DFT results

m-HfO2, Cu–Ba complex (Cu_i–Ba_Hf), charge 0, spin 1/2, about C1 symmetry, nucleus: Cu with 4 O at 1.90 to 1.93 Å and 2 Hf at 2.55 to 2.56 Å, part of the defect and with the most spin; HSE; Voronoi spin population of the atom 0.631 electrons; N_s↑ − N_s↓ in the atom's PAW sphere -0.001 electrons; l = 1 component of the spin population in the atom's PAW sphere -0.006 electrons; d-orbital spin population in the atom's PAW sphere 0.653 electrons
Co(CH2CHCH2)(CO)* fragmentation step giving Co(CH2CHCH2)* + CO* on a CoSi2(110) slab with an Co/Si mixed termination; r²SCAN+rVV10//rev-vdW-DF2 (remark: the same calculation in rev-vdW-DF2 missed its lab check); intrinsic activation energy of the surface step, from the adsorbed reactant 0.28 eV
fluorinated m-HfO2(-111), F areal density 18.3 × 10¹⁴ cm⁻², reaction Hf* + 4 F* + NH3(g) → Hf vacancy + HfF3(NH2)(g) + HF(g) at a top Hf atom (originally bonded to 6 F; already out on the surface, 6.3 Å from its lattice site), after surface restructuring, in a cell of 1.31 nm²; RPBE//r²SCAN+rVV10 (remark: r2SCAN+rVV10 missed its lab check on which materials etch; the surface has many rebuilt forms, and lower ones may exist; the surface is metastable, as it has a lower form); overall reaction energy per atom removed 2.09 eV
hexagonal La2O3, vacancy–Al complex (V_O–Al_La), charge -2, spin 1, on the O site with 4 La at a mean 2.39 Å, about C1 symmetry, nucleus: La with 6 O at 2.35 to 2.84 Å, 3.83 Å from the atom with the most spin; r²SCAN on HSE06 geometries (remark: hardly checked against measurements for such a metal; the ground state is unsure; probably depends on the cell's size; the orbital term is left out, and may be large; the isotropic part lacks core polarization); ¹³⁹La isotropic hyperfine coupling constant 61.0 MHz; anisotropic HF constant b of ¹³⁹La (defined by A∥ = a + 2b) 2.61 MHz
RuSi in Pm-3m, Cd diffusion via vacancies, substitutional on the Si site, paired with V_Si; r²SCAN (remark: not checked against measurements; activation energies built on it missed their lab check); migration barrier in all three dimensions 2.23 eV; highest transition-state energy among the impurity hops, referenced to the ground-state impurity–vacancy complex 2.23 eV
clean (101) surface of anatase TiO2, band of the Mo-O stretch of O bonded to Mo (one mode per cell) at the reacting site after the step MoO2Cl* → MoO2* + Cl* (earlier: MoO2Cl2 dissociates at its bond to Cl), A_cell = 1.2 nm²; GGA-PBEsol (remark: the product may have lower forms); mean bond length ⟨r⟩ of the stretching bonds 1.678 Å
single In adatom on suspended single-layer 1H-MoS2 containing one S vacancy in its upper face, at 6% biaxial tension, transition state for permeation through the layer; r²SCAN+rVV10; deformation energy of the sheet 2.84 eV
amorphous In-Ga-Zn-O (In:Ga:Zn = 2:1:3), Ga atom (bonded to 4 O; 3.08 Å from the defect) at an O vacancy holding one H (charge -1; as H on metal; the missing O was bonded to 2 In and 1 Ga; nearest metals Ga at 2.0 Å, In at 2.4 Å, In at 2.4 Å, Zn at 3.1 Å and Ga at 3.1 Å); HSE06 on r²SCAN geometries (remark: such values missed their lab check; a learned potential made the glass; it may ionize in a larger cell; metals trap two of the electrons, and in HSE06 such forms are almost never as stable as charge +1; includes a lasting rearrangement of the glass); NQCC C_Q for Ga-71 15.6 MHz
α-quartz O2Si, Mg–B complex (Mg_Si–B_Si), charge -1, atom: O with 1 O at 1.57 Å, 1 Si at 1.82 Å and 1 Mg at 1.92 Å, part of the defect; r²SCAN ΔSCF (remark: such values missed their lab check); initial-state O 1s binding-energy shift with respect to the pristine crystal -0.13 eV
Ge vacancy near the SiO2/Si0.5Ge0.5(001) interface (Si0.5Ge0.5 strained to Si), 2.0 angstroms inside the Si0.5Ge0.5 from interface 2, at a site with 1 Ge and 3 Si bonds; HSE (remark: one site in one model; the defect moves or rebonds away from this site; its rebonding leaves an atom further out short of a bond; this method missed its lab check); isotropic Si-29 hyperfine coupling constant of the atom with the largest spin density, charge state -3 -304.3 MHz
Cu6Sn5 in C2/c, η′-phase structure, axes b < c < a, β = 98°; r²SCAN; unit-cell edge length a 11.000 Å; unit-cell edge length b 7.286 Å; unit-cell parameter c 9.801 Å; β angle 98.49 degrees; vs experiment: a = 11.022, b = 7.282, c = 9.827 Å (on the paper's own axes)
neutral aqueous hydrolysis of Ti(OH)3–OTi(OH)3 (a cluster mimicking TiO2) at the Ti–O bond, hydrolyzed in pure water, 2 more waters included explicitly; LC-ωPBE-D3(BJ)/SMD//B3LYP-D4 (remark: this method missed its lab check; the change with temperature is unreliable; the metal has fewer neighbors than in many solids, so may react far more easily than its film; the metal may hold too few waters; ωB97M-V's barriers on metals are below measured ones; forms with a further bridge, which can be much lower, were left out); log10 k (Eyring, per bond, k in s⁻¹, 80 °C, pure water) 4.0; log10 k (Eyring, per bond, k in s⁻¹, 160 °C, pure water) 3.9
wurtzite AlN in P63mc, Zn on Al's site next to interstitial H, net spin 1 μB at charge +1 and 0 μB at charge 0; HSE (remark: such energies were too low in their lab check); E_em^vert (e⁻ capture, initial q = +1) 4.91 eV; vertical absorption energy for exciting a valence band electron to the defect at charge +1 0.68 eV
a-Ga-Zn-O (cation ratio Ga:Zn = 5:1), O atom (bonded to 2 Ga and 1 Zn; 3.60 Å from the defect) at interstitial H (charge +1; as a hydroxyl; nearest metals Ga at 2.4 Å, Ga at 2.4 Å, Ga at 2.8 Å, Ga at 3.0 Å and Ga at 3.1 Å); r²SCAN (remark: such values missed their lab check; a learned potential made the glass); ¹⁷O NMR quadrupolar coupling parameter C_Q 5.88 MHz; EFG tensor asymmetry 0.28
hollow-site C adatom dangling bond backed by three Si near the SiO2/4H-SiC interface on the polar faces (model 3), 0.5 Å into the amorphous SiO2 from interface 1, the Si face, (0001), of 4H-SiC against SiO2, total charge 0, reaction: C• + H2 → C-H + H; HISS (remark: one path at one site in one model; the products have a lower arrangement; the same calculation in HSE06 missed its lab check); E_FS − E(DB⁰) − E(H2, gas) 0.01 eV
amorphous In-Ga-Zn-O (In:Ga:Zn = 3:2:1), O atom (neighbours Ga at 1.87 Å (which has 3 O), In at 2.14 Å (5 O), In at 2.28 Å (6 O), In at 2.49 Å (5 O); 2.58 Å from the defect) at an O vacancy with one H 3.4 Å away (charge 0; as H on metal; the missing O was bonded to 2 In and 2 Ga; the metals nearest to the vacant site are Ga at 1.9 Å, In at 2.0 Å, Zn at 2.2 Å, Ga at 2.9 Å and Zn at 3.7 Å); HSE06 on r²SCAN geometries (remark: not checked against measurements; a learned potential made the glass; this form is never the stable one in HSE06); isotropic component of the ¹⁷O hyperfine tensor -69.0 MHz; ¹⁷O hyperfine tensor eigenvalue closest to zero -44.0 MHz; principal value of A(¹⁷O) with the second-largest magnitude -44.0 MHz; principal ¹⁷O HFCC (largest in magnitude) -120 MHz